1. GaGd₃O in Pm-3m, -3.6% strain along the [001] axis, no transverse cell relaxation: HSE12s (remark: not the ground state) net magnetic moment μ 4.50 Bohr magnetons per atom
2. Al₂ZnB₆ in P6/mmm: HSE06 hybrid DFT (remark: without LO-TO splitting) maximum zone-center phonon frequency (no LO-TO splitting) 981 cm-1
3. In₄Au₂Pd in R-3m: GGA-PBEsol atomic volume 21.9 Å^3/atom
4. Ru₃Zr₂Hf in P4/mmm, -4.5% strain along the [001] axis, no transverse cell relaxation: r2SCAN meta-GGA (remark: without LO-TO splitting) maximum zone-center phonon frequency (no LO-TO splitting) 288 cm-1
5. GeSi7 in Cm, -1.6% biaxial strain in the (001) plane: LC-ωPBE atomic volume 19.4 Å^3/atom
6. AgRbK2OI2 in I4mm: PET-MAD-S 1.6 (machine-learned potential) (remark: without LO-TO splitting) maximum zone-center phonon frequency (no LO-TO splitting) 479 cm-1
7. PbTe in P63/mmc, +1.6% uniaxial strain along [11-20]: r2SCAN meta-GGA (remark: without LO-TO splitting) maximum zone-center phonon frequency (no LO-TO splitting) 107 cm-1; vs experiment: unstrained PbTe (Fm-3m): highest zone-centre phonon = 31.69 cm⁻¹ (300 K, zone-centre TO phonon)
8. K4H2ClBr in P2/m, at 2 GPa: DFT-LDA atomic volume 23.4 Å^3/atom
9. Pt₄Ni in C2/m: rVV10+SOC net magnetic moment μ 0.26 Bohr magnetons per atom
10. InTlSeCl₆ in I-4: r2SCAN meta-GGA volumetric mass density 4.167 g/cc, average distance from each atom to its closest neighbor 2.654 Å, lattice constant a 7.010 Å, lattice parameter c 9.907 Å, mean first-shell distance ⟨R⟩ for the Cl site 2.414 Å
11. SnSr in Cmcm: r2SCAN meta-GGA atomic volume 34.9 Å^3/atom; vs experiment: volume = 34.25 Å³/atom (diffraction)
12. Li2Mg2TlGaO6 in C2: r2SCAN meta-GGA (remark: without LO-TO splitting) maximum zone-center phonon frequency (no LO-TO splitting) 598 cm-1
13. Pb₂SiGe₃ in Cm: r2SCAN+rVV10 electronic density of states near the Fermi level (within about 0.2 eV) 0.083 states/eV per atom
14. CrB-type NbB, +1.6% biaxial strain parallel to (001): HSE06 hybrid DFT atomic volume 11.5 Å^3/atom; vs experiment: unstrained NbB (Cmcm): volume = 11.39 Å³/atom (diffraction)
15. Ga₈AuCuAg₂ in I4/mmm: HSE06 hybrid DFT calculated Eg 0.00 eV
16. Sc₂B₃C in Imm2: PET-OMAD-S (machine-learned potential) formation enthalpy -0.83 eV atom⁻¹
17. ZnSr₂O₃ in Immm: MACE-MPA-0 (machine-learned potential) formation enthalpy -2.37 eV atom⁻¹
18. KTlAg4Nb2S8 in Pm: r2SCAN meta-GGA (remark: doubtful: it relaxed to a cell whose proportions differ from the given one's by over 8%; without LO-TO splitting) maximum zone-center phonon frequency (no LO-TO splitting) 444 cm-1
19. BaSr2NiO4 in C2/c, at 7.5 GPa: PBEsol+SOC maximum spin magnetic moment on a single atom 1.237 μB, highest atom-resolved orbital moment mL in absolute value 0.096 μB
20. Cs4AuCuAs2 in C2/m: r2SCAN+rVV10 calculated Eg 1.03 eV
21. InAlGaB₂N₅ in Cm: r2SCAN meta-GGA atomic volume 9.4 Å^3/atom
22. rhombohedral Ca3SiO5 in R3m, -1.2% biaxial strain in the (10-10) plane: r2SCAN meta-GGA lowest q = 0 optical phonon frequency ν_opt (minus sign if imaginary) 58.75 cm-1
23. Nb₂VC₂ in R-3m: vdW-DF-cx calculated Eg 0.00 eV
24. TiSi₃C₄ in P3m1: GFN1-xTB (tight binding) calculated Eg 0.52 eV